DFT results

Compound	Space group	System	measured	Functional	Remark	Computed band gap [eV]
zirconium molybdate (ZrMo2O8)	-	two-dimensional crystal, biaxial in-plane strain ε = +0.5%	-	HSE06@PBE	-	5.09
BiTlCs2Br6	Fm-3m, cubic	+1.5% (001) biaxial strain	-	HSE06 hybrid DFT	-	2.44
mercury(I) bromide (HgBr)	I4/mmm, tetragonal	-	-	DFT-LDA	-	1.71
niobium disulphide (NbS2)	R-3m, rhombohedral	-	NbS2 (P63/mmc): band gap 0 eV (a metal, no gap)	PBE+D3(BJ)	-	0.00
Cd3SeTe2	Cm	Cm order with 44% unlike pairs	-	revTPSS	-	0.64
barium titanium oxide (BaTiO3)	R-3, rhombohedral	-	BaTiO3 (perovskite, P4mm): band gap 3.3 eV (approximate)	PBE0	-	5.91
ZrAl2PbO6	P4/mmm, tetragonal	using the BaAl2ZrO6 cell parameters	-	HSE06@PBE	-	3.31
VHfCa2O6	P4/mmm, tetragonal	-	-	DFT (PBEsol)	-	0.00
ordered Cd0.25Zn0.5Hg0.25Se0.5Te0.5	Cmm2, orthorhombic	shear strain of +6.75% between the [010] and [100] directions	-	PBEsol+D3(BJ)	doubtful: the gap is so narrow that the bands may be crossed or inverted	0.05
cubic lead zirconium oxide	Pm-3m, cubic	-	-	HSE06 hybrid DFT	-	3.50
Cu2NI	P-4m2	-	-	DFT (PBEsol)	-	0.00
rock-salt silver(I) chloride	-	(001) biaxial strain, ε∥ = +2%, ε⊥ = 0	unstrained AgCl (Fm-3m): band gap 3.27 eV (indirect)	r²SCAN+D3(BJ)	-	1.36
KScTi2O6	I-42m	-	-	r2SCAN meta-GGA	-	2.46
In5P2AsBi2	Cm, monoclinic	using the In5P2AsSb2 cell parameters	-	r2SCAN meta-GGA	-	0.00
zinc-blende tantalum monocarbide	-	-	-	vdW-DF-C09	-	0.00
Pb3SnS4	Cmmm, orthorhombic	-	-	r2SCAN meta-GGA	-	0.00
ordered Hf0.5Zr0.5Se2	C2/m, monoclinic	ε = -3% along [100], all other strain components zero	-	DFT-LDA	-	0.00
HfTiSi2C4	P3m1	-1.5% biaxial strain in the (0001) plane	-	DFT (PBE)	-	0.96
h-BN	P63/mmc	at 2 GPa	BN (hexagonal, P63/mmc) at ambient pressure: band gap 6.4 eV (approximate)	GW (G0W0 from LDA)	-	4.66
MoSnNb2S8	-	two-dimensional crystal	-	DFT (PBEsol)	-	0.00
SnZrBa2O6	P4/mmm, tetragonal	+1.2% (110) biaxial strain	unstrained BaZr0.5Sn0.5O3 (alloy, Pm-3m): band gap 4.2 eV (UV-vis diffuse reflectance at room temperature)	r²SCAN+rVV10	-	3.80
ordered CuIn0.5Al0.5O2	C2/m, monoclinic	-1% (001) biaxial strain	-	HSE06 hybrid DFT	-	2.37
GaMg3As	Pm-3m, cubic	-	-	RPBE	-	0.00
NbWSe4	-	two-dimensional crystal	-	r2SCAN meta-GGA	-	0.00